molybdenum monophosphide (P6$_3$/mmc, no. 194), +1.5% uniaxial strain along [1-100]
functional: PBEsol
strain energy: 2.661 meV atom⁻¹
σ (uniaxial, tension positive): 4.111 GPa

ordered AlP$_{0.4}$As$_{0.6}$ (R3m, no. 160), +1% biaxial strain in the (0001) plane
functional: PBE0
calculated smallest direct gap: 3.367 eV

IrPtSi$_2$ (Pmm2, no. 25)
functional: PBEsol
E$_f$: -0.6 eV/atom

ScTaPt2Ga2 (Pmc21)
functional: LDA
calculated electronic band gap: 0.0 eV

PtNiSi$_2$ (Pmn2$_1$, no. 31), +2.25% uniaxial strain along [010]
functional: PBE
volume: 14 A^3/atom

Li$_2$CaTa$_2$O$_7$ (I4/mmm, no. 139)
functional: PBEsol
E$_f$: -2.9 eV/atom

AgAl (P3m1, no. 156)
functional: LDA
D(E) averaged from about 0.2 eV below to about 0.2 eV above E$_F$: 0.284 states/eV per atom
average v$_F$: 8.018 10⁵ m/s

Si7C6Ge (Cm), at 4 GPa
functional: PBEsol
D(E) averaged from about 0.4 eV below to about 0.4 eV above E$_F$: 0.161 states/eV per atom

PtPdAuIn (Pmm2, no. 25), +0.5% biaxial strain in the (001) plane
functional: PBE
maximum first-shell Pd–neighbour separation r$_{max}$: 3.048 angstrom
(001) out-of-plane strain: -0.531 %

tetragonal rutile tin(IV) oxide, -3% uniaxial strain along [001]
functional: rigid-ion Morse (force field)
lowest zone-center optical phonon frequency (negative if imaginary): 169.3 cm-1

Tl (P63/mmc)
functional: PBE
unit-cell parameter a: 3.629 angstrom
c-axis lattice parameter: 5.525 angstrom
D$_{calc}$: 10.77 g/cc
mean NN distance: 3.467 angstrom
experiment: a = 3.46, c = 5.52 Å (hcp, 298 K), density 11.85 g/cm³ (hcp, 298 K)

Ru$_4$Ni$_4$Ge$_3$Si$_5$ (Pm, no. 6)
functional: MACE-MPA-0 (machine-learned potential)
E$_f$: -0.4 eV/atom

PbZrO3 (Amm2)
functional: PBE
D$_{calc}$: 7.666 g/cc
mean NN distance: 2.113 angstrom
unit-cell parameter a: 4.165 angstrom
unit cell dimension b: 5.926 angstrom
c-axis lattice parameter: 6.080 angstrom
shortest Pb–X distance (X any atom): 2.381 angstrom
experiment: a = 4.134, b = 5.89, c = 5.897 Å (diffraction, on the paper's own axes); PbZrO3 (Pbam): density 8.3 g/cm³

MoPt2-type VNi$_2$, +4.5% uniaxial strain along [100]
functional: MEAM (force field)
strain energy: 13.34 meV atom⁻¹
σ (uniaxial, tension positive): 7.637 GPa

SnSi$_5$Ge$_6$ (C2, no. 5), +1% uniaxial strain along [010]
functional: SevenNet-l3i5 (machine-learned potential)
strain energy: 0.530 meV atom⁻¹
σ (uniaxial, tension positive): 0.742 GPa

NiIn$_4$ (I4/mmm, no. 139)
functional: r2SCAN+rVV10
remark: doubtful: it includes the strain energy of another functional's geometry
E$_f$: 0.0 eV/atom

B3 aluminium arsenide, -3% biaxial strain in the (001) plane
functional: PBE
D$_{calc}$: 3.717 g/cc
mean NN distance: 2.456 angstrom
shortest As–neighbor distance in the first coordination shell: 2.456 angstrom
maximum first-shell As–neighbour separation r$_{max}$: 2.456 angstrom
(001) out-of-plane strain: 2.758 %
experiment: unstrained AlAs (zincblende, F-43m): density 3.76 g/cm³ (calculated from lattice parameter)

CSi$_9$ (I$\bar{4}$, no. 82)
functional: GFN1-xTB (tight binding)
remark: doubtful
electron effective mass: 0.42 m_e

fcc gold
functional: optB88-vdW
C$_{44}$: 24.77 GPa
experiment: C44 42 GPa (fcc, 298 K)

InNbC$_2$ (P3m1, no. 156), P3m1 order with 12% unlike pairs
functional: MACE-MPA-0 (machine-learned potential)
volume: 15 A^3/atom

Sn2S3Se, sheet, +6% uniaxial strain along a shortest lattice vector
functional: r2SCAN
E$_{vac}$ − E$_{VBM}$: 6.9 eV

NbMnCoAl (F$\bar{4}$3m, no. 216), -1.5% biaxial strain in the (001) plane, other dimensions held
functional: PBEsol
calculated electronic band gap: 0.0 eV

YScAlN3 (I4mm), at 6 GPa
functional: PBE
relative volume change: -3.300 %

NbWSe$_2$Te$_2$ (P3m1, no. 156)
functional: PBE+D3(BJ)
unit-cell parameter a: 3.450 angstrom
c-axis lattice parameter: 13.07 angstrom
D$_{calc}$: 8.506 g/cc
mean NN distance: 2.627 angstrom
shortest Nb–neighbor distance in the first coordination shell: 2.577 angstrom
maximum first-shell Nb–neighbour separation r$_{max}$: 2.774 angstrom